First-principles data

crystal & space group & case & functional & result & experiment \\
\hline
Ca3InNSb2 & Immm & neutral In monovacancy, 35-atom cell & HSE06 hybrid DFT & electronic density of states near the Fermi level (within about 0.4 eV) 0.436 states/eV per atom & - \\
LTO La2CuO4 & - & Ga-on-Cu substitution, 1 in 4 & optB88-vdW & electronic density of states near the Fermi level (within about 0.4 eV) 0.078 states/eV per atom & - \\
hexagonal LiO & P63/mmc & - & B3PW91 & calculated largest energy gap near the Fermi level 4.631 eV; calculated energy separation between the highest filled and lowest empty states 4.631 eV & optical gap = 3.0 eV (powder, 295 K, UV/Vis diffuse reflectance) \\
UWC2 & Pnma & (100) surface plane, 11.2 Å film & r2SCAN+rVV10+SOC & E_vac − E_F 3.92 eV & - \\